First-principles data

* Zn2Sn2Ge2P2BiAs (P1, no. 1), SL with (m, n) = (2, 2): PET-MAD-S 1.6 (machine-learned potential) formation enthalpy 0.0 eV atom⁻¹
* CaLaTeSe (P4mm), 4 + 4 superlattice: DFT-HSE06 formation enthalpy -1.9 eV atom⁻¹
* CoPt2NiAl4 (Pmmm, no. 47): MACE-MPA-0 (machine-learned potential) (remark: doubtful: it relaxed to a cell whose proportions differ from the given one's by over 8%) formation enthalpy -0.8 eV atom⁻¹
* YGe3 (Cmcm, no. 63): MACE-MPA-0 (machine-learned potential) formation enthalpy -0.5 eV atom⁻¹
* Hf4Ir3Rh3 (Cmmm), 1 + 1 superlattice: DFT-PBEsol formation enthalpy -0.8 eV atom⁻¹
* alpha-AgGaO2: RPA@r2SCAN formation enthalpy -1.4 eV atom⁻¹
* 1T-TaSe2 (P-3m1, no. 164): rev-vdW-DF2 formation enthalpy -0.8 eV atom⁻¹
* CaAg2 (P6/mmm): DFT-PBEsol formation enthalpy -0.2 eV atom⁻¹; vs experiment: CaAg2 (KHg2 type, Imma): formation enthalpy = -72.31 kJ/mol (solution calorimetry)
* IrGe (Pnma, no. 62): r2SCAN+SOC formation enthalpy -0.3 eV atom⁻¹; vs experiment: formation enthalpy = -66.21 kJ/mol (direct synthesis calorimetry)
* BSe, atomically thin sheet: PET-OMAD-S+D3(BJ) (machine-learned potential) formation enthalpy -0.1 eV atom⁻¹
* Ca6Mg2CN (P4/mmm, no. 123), SL with (m, n) = (2, 2): DFT-PBEsol formation enthalpy -0.2 eV atom⁻¹
* Zr4RuRh3 (Amm2): DFT-HSE06 (remark: doubtful: it includes the strain energy of another functional's geometry) formation enthalpy -1.0 eV atom⁻¹